| compound | space group | system | functional | result |
|---|---|---|---|---|
| tetragonal Ca<sub>4</sub>MgO<sub>5</sub> | I4, No. 79 | - | r2SCAN+rVV10 | shear modulus μ 84 GPa; elastic modulus (E) 205 GPa |
| tetragonal HfGeO<sub>4</sub> | I4<sub>1</sub>/amd, No. 141 | - | DD-RSH-CAM with spin-orbit coupling | theoretical lowest direct band-to-band transition energy minus band gap in DD-RSH-CAM 0.00 eV |
| monoclinic K<sub>2</sub>ZnBr<sub>3</sub>Cl | P2<sub>1</sub>/m, No. 11 | - | a hybrid's calculation of manganese's light (HSE06 ΔSCF on r2SCAN+U's structure, scaled to measurement) | Mn²⁺ emission energy 2.219 eV |
| rhombohedral Sr<sub>3</sub>Nb<sub>2</sub>O<sub>8</sub> | R-3m, No. 166 | - | DFT (r2SCAN) | density 4.70 g/cm³; decomposition energy (negative if stable) 62 meV atom⁻¹; cohesive energy per atom 6.29 eV/atom |
| monoclinic PtSnBi | P2/m, No. 10 | - | DFT (r2SCAN) | density 11.48 g/cm³; decomposition energy (negative if stable) 73 meV atom⁻¹; cohesive energy per atom 4.07 eV/atom; D(E<sub>F</sub>) 0.48 per eV per atom |
| rhombohedral BiInS<sub>2</sub> | R-3m, No. 166 | - | DFT (r2SCAN) | net magnetic moment μ 0.00 μ_B/atom |
| PbS | Pnma | (100) surface | r2SCAN+rVV10 | surface formation energy 0.27 J/m2 |
| trigonal HgAs | P-3m1, No. 164 | - | optB86b-vdW | formation enthalpy 0.03 eV/atom |
| Sc3N2 | R-3m | neutral N vacancy | DFT (r2SCAN) | vacancy-induced Δμ<sub>tot</sub> 0.40 μB |
| orthorhombic Zr<sub>2</sub>CoNi | Amm2, No. 38 | - | DFT (r2SCAN) | ΔE for the lowest-energy site swap of two unlike atoms 0.11 eV |
| Y<sub>2</sub>CdS<sub>4</sub> thiospinel | - | - | hybrid DFT (HSE06) | net magnetic moment μ 0.00 μ_B/atom |
| monoclinic Rb<sub>2</sub>W<sub>2</sub>O<sub>7</sub> | P2<sub>1</sub>/c, No. 14 | - | hybrid DFT (HSE06) | volume per atom 15.8 Å³/atom |
| rhombohedral Ca<sub>2</sub>PI | R-3m, No. 166 | - | r2SCAN+rVV10 | incompressibility 38 GPa |
| monoclinic Hg<sub>24</sub>Cd<sub>7</sub>CoSe<sub>32</sub> | Cm, No. 8 | - | r2SCAN+rVV10 | density 7.43 g/cm³; decomposition energy (negative if stable) 28 meV atom⁻¹; cohesive energy per atom 2.18 eV/atom |
| cubic Zr<sub>3</sub>Cd<sub>3</sub>O | Fd-3m, No. 227 | - | DFT (r2SCAN) | volume per atom 18.4 Å³/atom |
| half-Heusler ThRhSb | - | - | DFT (r2SCAN) | formation enthalpy -1.18 eV/atom |